Computed values

According to BEEF-vdW, Ba₄ZrSn₂RuO₁₂ [R-3m] (remark: doubtful: it includes the strain energy of another functional's geometry) has a ΔHf of -2.42 eV per atom.
At the HSE06 level, C14 TiCr₂ [P6₃/mmc] ((10-10)-plane biaxial strain: -1.5%) shows an average volume per atom of 12.8 Å3/atom. In experiments on unstrained TiCr2 (P63/mmc), the volume is 14.05 Å³/atom (diffraction).
According to PET-OMat-S (machine-learned potential), YNiIn [C2/m] has an average volume per atom of 20.9 Å3/atom.
According to HSE06, Fe₈Au [Immm] (spins antiparallel between neighbouring (001) planes) has a net spin moment of 0.00 μB per atom.
At the PBEsol level, ZnO₂ [Pa-3] (uniaxial strain ε = -3% along [111]) shows an average volume per atom of 9.6 Å3/atom.
According to HSE06, TlLi₂BiCl₆ [R-3] (under 0.5 GPa pressure) has a calculated electronic band gap of 4.21 eV.
At the N12 level, Cu₂CdSnTe₄ [I-42m] shows an average volume per atom of 29.9 Å3/atom.
At the LDA level, GeI₃ [R-3] shows a hole eff. mass (directional harmonic avg.) of 0.926 m_0.
At the r2SCAN level, Ta₂W₅ [C2/m] ((001) biaxial strain, ε∥ = +3%, ε⊥ = 0) shows a calculated electronic band gap of 0.00 eV.
At the PBEsol level, RbRhS₂ [R-3m] (remark: without LO-TO splitting) shows a highest optical phonon frequency at Γ of 323 cm-1.
According to r2SCAN, Mn₂Rh₃Sb [P-3m1] ((0001)-plane biaxial strain: -1.5%) has an average volume per atom of 14.7 Å3/atom.
At the PBEsol level, Fe3Pb4 [C2/m] shows a DOS within ~0.4 eV of EF of 0.762 states/eV per atom and a largest on-site spin moment of 2.384 μB.
At the SCAN+rVV10 level, Ni₂B [I4/mcm] (strained +2.25% in shear between [001] and [100]) shows a calculated electronic band gap of 0.00 eV. Experiment gives unstrained Ni2B (I4/mcm) a band gap of 0 eV (metallic, no gap).
According to r2SCAN, RuNi₇Ge₄ [P-3m1] has an average volume per atom of 11.8 Å3/atom.
According to PBEsol, CaPdGa [P2₁/c] ((100)-plane biaxial strain: +2%) has a calculated electronic band gap of 0.00 eV.
According to SevenNet-l3i5 (machine-learned potential), Cu2Sb-type MnAlGe ((001)-plane biaxial strain: -2.25%) has an average volume per atom of 14.5 Å3/atom. Experimentally, unstrained MnAlGe (P4/nmm) has a volume of 15.15 Å³/atom (diffraction).
According to r2SCAN, Cs2KAgF6 [Fm-3m] (remark: doubtful: the average over energy may be far from the value at the Fermi level itself, and can even change the other way) has a DOS within ~0.2 eV of EF of 1.046 states/eV per atom.
According to rev-vdW-DF2, VPtSe₃Te [Cm] ((100)-plane biaxial strain: +2%) has a largest on-site spin moment of 1.099 μB, an energy difference ΔE with respect to the unstrained lattice of 4.742 meV per atom and a mean biaxial stress (tension positive) of 1.895 GPa.
According to r2SCAN, Ti₃Mo₄ [I4/mmm] has an average volume per atom of 16.0 Å3/atom.
At the TM level, Ba2Ag6In [P-3m1] shows a ΔHf of -0.12 eV per atom.
At the LDA level, CH₄N₂Se [Pmc2₁] shows a CBM effective mass of 1.69 m_0.
According to HSE12s, C₁₀H₁₄N₄O₃ [P-1] (remark: doubtful) has a hole eff. mass (directional harmonic avg.) of 6.080 m_0.
At the r2SCAN level, BaHgIn [C2/m] shows a DOS within ~0.2 eV of EF of 0.551 states/eV per atom.
At the r2SCAN level, PdCu₈ [I4/mmm] (+2.4% [001] uniaxial strain, lateral dimensions fixed) shows an energy difference ΔE with respect to the unstrained lattice of 3.547 meV per atom and a uniaxial normal stress (compression negative) of 4.570 GPa.